Calculated properties

ordered Ba₀.₅Sr₀.₅HfO₃ (Fm3̄m, cubic) (-2.4% (001) biaxial strain) was studied in MACE-MPA-0+D3(BJ) (machine-learned potential), where its V/N equals 13.8 Å3/atom. In the lab, Cu2ZnGeSe4 (I-42m) shows a volume of 21.73 Å³/atom (diffraction). Within PET-OMAD-S (machine-learned potential), stannite CZGSe (I4̄2m, tetragonal) is found to have a V/N of 21.4 Å3/atom. In experiments on unstrained BaAg2GeS4 (I-42m), the volume is 23.36 Å³/atom (diffraction). Within DFT-PBE, BaAg₂GeS₄ (I4̄2m, tetragonal) (+1% (001) biaxial strain) is found to have a V/N of 24.8 Å3/atom. CoAg2Cu (P-6m2) (+1% biaxial strain in the (0001) plane) was studied in PET-OMat-S (machine-learned potential), where its V/N equals 14.9 Å3/atom. Cs₂Mg₅Sn₃ (I4/mmm, tetragonal) was studied in DFT (LDA), where its V/N equals 29.4 Å3/atom. Experimentally, unstrained TaS2 (Fmm2) has a volume of 35.06 Å³/atom (diffraction). Within PBE+D3(BJ), 1T-tantalum(IV) sulfide (P3̄m1, trigonal) (uniaxial strain ∥ [11̄00]: +1%) is found to have a V/N of 18.6 Å3/atom. Within MACE-MPA-0+D3(BJ) (machine-learned potential), ordered In₀.₅Ga₀.₅P₀.₅As₀.₅ (Pmm2, orthorhombic) (-0.75% (001) biaxial strain) is found to have a V/N of 24.2 Å3/atom. Ag₃Bi₂PS₆ (P3̄m1, trigonal) was studied in DFT-PBE, where its V/N equals 20.9 Å3/atom. Within DFT-PBEsol, Sr2RuNbO6 (P4/mmm) is found to have a V/N of 12.5 Å3/atom. Within PET-OMat-S (machine-learned potential), Fe2CoNi (Pmm2) is found to have a V/N of 11.4 Å3/atom. Within DFT-PBE, Pb₃Ti₂SnO₉ (Cm, monoclinic) (uniaxial strain ∥ [001]: -1%) is found to have a V/N of 14.5 Å3/atom. Within PET-OMAD-S+D3(BJ) (machine-learned potential), ordered WS₀.₇₅Se₁.₂₅ (P3m1, trigonal) (25% unlike-species pairs, P3m1 ordering) is found to have a V/N of 17.9 Å3/atom. TiNbC2 (P4/mmm) was studied in DFT-r2SCAN, where its V/N equals 10.7 Å3/atom. ordered CdSe₀.₈Te₀.₂ (C2/m, monoclinic) was studied in PET-OMat-S (machine-learned potential), where its V/N equals 24.8 Å3/atom. In experiments on ZrTe (P-6m2), the volume is 23.68 Å³/atom (diffraction). ZrTe (zirconium monotelluride) (Fm3̄m, cubic) was studied in MACE-MPA-0 (machine-learned potential), where its V/N equals 25.7 Å3/atom. Within DFT-PBEsol, TaNb₃VN₅ (Cm, monoclinic) (-2.4% (001) biaxial strain) is found to have a V/N of 9.9 Å3/atom.